Calculated properties

Calculations on Ni4CuAl3 (space group R-3m) with r²SCAN yield a formation energy per atom of -0.52 eV atom⁻¹. Calculations on MnCo3C (space group Pm-3m) with PBE yield a net spin moment of 1.26 Bohr magnetons per atom. With r²SCAN, we obtain for V3O7 (space group C2/m) a density ρ of 3.30 g/cm³, a ΔE vs. competing phases of 55 meV per atom, a cohesion energy of 5.86 eV atom⁻¹ and a total density of states (TDOS) at E_F of 0.17 per eV per atom. Experiment gives V3O7 (C2/c) a density of 3.46 g/cm³ (single crystal, macroscopic density). With r2SCAN+rVV10, we obtain for BC3 (space group R-3m) a cell volume per atom of 10.1 Å³/atom. With r2SCAN+rVV10, we obtain for TlB3O5 (space group C2/c) a cell volume per atom of 10.6 Å³/atom. As measured, TlB3O5 (P212121) has a volume of 12.18 Å³/atom (diffraction). Calculations on LiHS (space group Ama2) with r²SCAN yield a cell volume per atom of 15.7 Å³/atom. When LiHS (Ama2) is measured, the volume is 15.90 Å³/atom (diffraction). With r²SCAN, we obtain for Mn4As2S (space group Pmmn) a maximum local moment m_max of 4.24 Bohr magnetons and a magnetic polarization J of 0.00 T. Calculations on LiMnPd3O5 (space group F222) with r2SCAN+U (remark: the magnetic order is undecided) yield a net spin moment of 0.00 Bohr magnetons per atom.